Calculated properties

Compound & Space group & Case & Method & Remark & Result & lab value \\
\hline
zirconium dioxide & Ccce & at a (110) biaxial strain of +1.5% & PBE & - & a-axis length 5.089 Å; length of lattice vector b 5.200 Å; c-axis lattice parameter 5.360 Å & - \\
Hf3ZrN4 & Pm-3m & O substituting for N (next to 6 Hf), 1 in 16 & LDA & doubtful: it includes the strain energy of another functional's geometry & energy of substitution -1.1 eV & - \\
Ti$_{6}$CN$_{5}$ & P-1 & neutral Va$_{N}$ (site 3 of 3), vs. pure elements, 24 atoms/cell & PET-OMat-S (machine-learned potential) & - & ΔE$_{f}$ 2.7 eV & - \\
rock-salt cadmium oxide & - & (110) surface, 10.0 Å thick & PBE+D3 & - & surface energy γ 1.5 J m⁻² & CdO (Fm-3m): mean surface energy = 0.5 J/m² (rough surface enthalpy from heat of dissolution of powder, heat of solution calorimetry) \\
ordered BiSbS$_{1.5}$Te$_{0.5}$Se & Pm & - & PBE+D3 & - & volume per atom 28 A^3/atom & - \\
B$_{2}$NP & R3m & (11-20) surface, 8.7 Å thick & PBEsol & - & electron affinity (EA) 4.7 eV & - \\
YAlO3 & Pnma & - & r2SCAN & - & a-axis length 5.326 Å; length of lattice vector b 7.378 Å; c-axis lattice parameter 5.180 Å & a = 3.68 Å (perovskite, cubic or pseudocubic cell, on the paper's own axes) \\
RuAl2 & I4/mmm & (110) surface, 17.8 Å film & PBE & - & E$_{vac}$ − E$_{F}$ 4.4 eV & - \\
TiW2 & Fmmm & (100) surface, 6.3 Å film & SevenNet-l3i5 (machine-learned potential) & - & surface energy γ 4.0 J m⁻² & - \\
PbSiGe2 & P3m1 & (11-20) surface, 10.4 Å film & PBE & - & valence band maximum below the vacuum level 4.5 eV & - \\
WMoSeTe3 & P3m1 & neutral F interstitial, 24-atom cell & rev-vdW-DF2 & doubtful: the moment doesn't fit the electron count, so bands are partly filled on this k-mesh & computed max. energy gap near E$_{F}$ 0.276 eV; computed energy separation between the highest filled and lowest empty states 0.000 eV & - \\
Mo$_{2}$Ta$_{2}$CN & I-4m2 & - & SevenNet-l3i5 (machine-learned potential) & - & C$_{44}$ 64.32 GPa; Voigt-Reuss-Hill Poisson ratio ν$_{VRH}$ 0.338; longitudinal wave velocity of the polycrystalline aggregate 5.212 km s⁻¹; polycrystalline transverse sound velocity 2.577 km s⁻¹; θ$_{D}$ from the mean sound velocity 365.7 K & - \\
ordered ZrSi$_{0.5}$Ge$_{0.5}$ & Pmn2$_{1}$ & (100) surface, 5.7 Å thick & r2SCAN+D3(BJ) & - & electronic density of states near the Fermi level (within about 0.2 eV) 0.321 states/eV per atom & - \\
ordered Cd$_{0.4}$Hg$_{0.6}$Se$_{0.2}$Te$_{0.8}$ & Imm2 & - & PBE & - & formation enthalpy -0.3 eV atom⁻¹ & - \\
strontium & Im-3m & - & PET-OMAD-S (machine-learned potential) & - & Hill shear modulus 8.05 GPa; isotropic Young's modulus in the Voigt–Reuss–Hill (VRH) scheme 19.63 GPa; C$_{11}$ 15.67 GPa; C$_{12}$ 9.59 GPa; C$_{44}$ 15.09 GPa; Voigt-Reuss-Hill Poisson ratio ν$_{VRH}$ 0.218 & Sr (Fm-3m): Young's modulus = 15.69 GPa (polycrystal, 298 K); Sr (α (A1), Fm-3m): shear modulus = 6.03 GPa (298 K), Poisson's ratio = 0.28 (298 K) \\
caesium oxide & R-3m & (11-20) surface, 6.4 Å thick & HSE06 & - & computed band gap E$_{g}$ 1.4 eV & Cs2O (R-3m): band gap = 2.0 eV (n-type) \\
ordered W$_{0.5}$Mo$_{0.5}$N & P3m1 & neutral Va$_{N}$ (site 4 of 4), -2% biaxial strain in the (0001) plane, 32-atom supercell & PW91 & - & electronic density of states near the Fermi level (within about 0.4 eV) 0.380 states/eV per atom & - \\
ordered InP$_{0.5}$Sb$_{0.5}$ & R3m & (11-20) surface, 6.7 Å thick & PBE & - & surface energy γ 0.4 J m⁻² & - \\
cubic Laves phase Au$_{2}$Na & - & - & PBEsol & doubtful: the k-mesh, or the interpolation on it, may be too coarse & electronic density of states near the Fermi level (within about 0.4 eV) 0.257 states/eV per atom & - \\
lithium iron arsenide & P4/nmm & (100) surface, 3.7 Å thick & r2SCAN+rVV10 & doubtful & E$_{vac}$ − E$_{F}$ 4.2 eV & - \\
PtSnS$_{4}$ & P3m1 & neutral Pt$_{S}$ (site 4 of 4), vs. pure elements, 24 atoms/cell & PBE & doubtful: it includes the strain energy of another functional's geometry & ΔE$_{f}$ 1.5 eV & - \\
NiPdSi$_{2}$ & Pmmn & (010) surface, 9.9 Å thick & PET-OMat-S (machine-learned potential) & - & surface energy γ 1.2 J m⁻² & - \\
Co$_{2}$Fe$_{3}$ & R-3m & (0001) surface, 8.2 Å thick & PBE & - & E$_{vac}$ − E$_{F}$ 4.3 eV & - \\
Hf5CN4 & R-3m & neutral H interstitial, 30-atom cell & PBEsol & - & electronic density of states near the Fermi level (within about 0.4 eV) 0.256 states/eV per atom & - \\
Ga$_{4}$Al$_{2}$In$_{2}$As$_{5}$N$_{3}$ & Pm & - & PET-MAD-S 1.6 (machine-learned potential) & - & volume per atom 19 A^3/atom & - \\
γ-gallium selenide & R3m & isolated sheet, 2-layer-thick film & PBE0@PBE & - & valence band maximum below the vacuum level 6.2 eV & GaSe (P-6m2): ionisation energy = 5.4 eV (ultraviolet photoemission in ultrahigh vacuum) \\
PtZrS$_{2}$Se$_{2}$ & - & I$_{S}$ (next to 1 Pt and 2 Zr) in a sheet, 8.33% I-doped & LDA & doubtful & valence band maximum below the vacuum level 5.6 eV & - \\
cadmium telluride & R3m & Cl$_{Te}$, 12.5% Cl doping, +1% biaxial strain in the (111) plane & PBEsol & - & a-axis length 4.621 Å; c-axis lattice parameter 11.16 Å; average distance from the dopant site to its 4 nearest neighbors 2.802 Å; relative variation of the volume per atom -0.230 % & - \\
MnP-type nickel monosilicide & Pnma & (001) surface, 8.4 Å thick & PBE & - & E$_{vac}$ − E$_{F}$ 4.5 eV & NiSi (Pnma): work function = 4.82 eV \\
aluminum oxide & R3m & (11-20) surface, 9.1 Å thick & rVV10 & doubtful: it includes the strain energy of another functional's geometry & surface energy γ 1.7 J m⁻² & Al2O3 (phase not stated): mean surface energy = 0.905 J/m² (face) \\
ordered In$_{0.5}$Ga$_{0.5}$Se$_{0.75}$Te$_{0.25}$ & Pm & isolated sheet, 2-layer-thick film & HSE06@PBE & - & computed minimum vertical band gap 1.612 eV & - \\
CdZnSeTe & R3m & (11-20) surface, 8.8 Å film & PBE & - & electron affinity (EA) 4.0 eV & - \\